Calculations on ε-MoO3 with hybrid DFT (HSE06) yield a calculated band gap Eg of 3.3 eV. In experiments on MoO3 (orthorhombic alpha-MoO3, Pnma), the band gap is 3.2 eV.
With GLLB-SC, we obtain for monoclinic ordered K1.5Rb0.5GeAs2 (No. 8) (uniaxial strain ε = +2% along [100]) a calculated band gap Eg of 2.1 eV.
With DFT (PBEsol), we obtain for cubic BaSrZrPdO6 (No. 216) a calculated band gap Eg of 1.3 eV.
Calculations on trigonal ZnYAl4 (No. 164) with HSE12s yield a calculated band gap Eg of 0.0 eV.
With DFT (r2SCAN), we obtain for hexagonal FeSi (No. 194) a calculated band gap Eg of 0.0 eV. Measurements on FeSi (B20 (ε), P213) find a band gap of 0.05 eV.
Calculations on tetragonal Sc3CdGa2 (No. 123) with DFT (r2SCAN) yield a calculated band gap Eg of 0.0 eV.
With DFT (PBEsol), we obtain for tetragonal ordered Ti0.5Zr0.5In0.5Ga0.5 (No. 99) a calculated band gap Eg of 0.0 eV.
Calculations on cubic Ba4O3 (No. 215) with DFT (r2SCAN) yield a calculated band gap Eg of 0.3 eV.
Calculations on monoclinic Ru2Co2Ni (No. 10) ((001)-plane biaxial strain: -3%, cell clamped out of plane) with hybrid DFT (HSE06) yield a calculated band gap Eg of 0.0 eV.
Calculations on monoclinic Cd2MnI5Cl (No. 8) (uniaxial strain ε = -1.5% along [100]) with DSH yield a calculated band gap Eg of 3.9 eV.
With HSE12s, we obtain for tetragonal ZrHf2Ru3 (No. 123) a calculated band gap Eg of 0.0 eV.
With PBEsol+DMFT, we obtain for tetragonal K2PdBr4 (No. 139) a calculated band gap Eg of 1.6 eV. Experimentally, K2PdBr4 (P4/mmm) has an optical gap of 1.82 eV (single crystal, 8 K, optical absorption).
With HLE17, we obtain for tetragonal CuAuIn2S4 (No. 82) a calculated band gap Eg of 0.6 eV.
Calculations on CuPt-ordered In0.5Ga0.5P (No. 160) (ε_biax = +2% in the (10-10) plane) with hybrid DFT (HSE06) yield a calculated band gap Eg of 1.2 eV. When unstrained In0.5Ga0.5P (CuPt-ordered, R3m) is measured, the band gap is 1.8 eV (298 K, approximate, spontaneously ordered sample).
With HSE03, we obtain for V2Fe (C2/c) (on the lattice of Mn2Fe) a calculated band gap Eg of 0.0 eV.
Calculations on orthorhombic Ti2Al (No. 63) (cell parameters taken from V2Al) with hybrid DFT (HSE06) yield a calculated band gap Eg of 0.0 eV.
Calculations on orthorhombic Ba3CaBiTe2Br (No. 71) with DFT (PBEsol) yield a calculated band gap Eg of 0.4 eV.
With HSE12s, we obtain for tetragonal LaPtP (No. 109) a calculated band gap Eg of 0.0 eV.
Calculations on monoclinic BaYAuTe3 (No. 11) with hybrid DFT (HSE06) yield a calculated band gap Eg of 0.9 eV.
Calculations on triclinic Nb2MoO8 (No. 1) with MN12-SX yield a calculated band gap Eg of 3.6 eV.
Calculations on tetragonal Ga2At3 (No. 141) (ε_biax = -0.75% in the (110) plane) with DFT (r2SCAN) yield a calculated band gap Eg of 0.0 eV.
Calculations on monoclinic ordered Cs0.5Rb1.5TlInTe2 (No. 6) with DD-r2SCANH yield a calculated band gap Eg of 2.0 eV.
With optB88-vdW, we obtain for rhombohedral ordered In0.8Al0.2N (No. 160) a calculated band gap Eg of 0.0 eV.
With hybrid DFT (HSE06), we obtain for K6Cu2IBr3 (C2) (on the lattice of K6Au2IBr3) a calculated band gap Eg of 2.6 eV.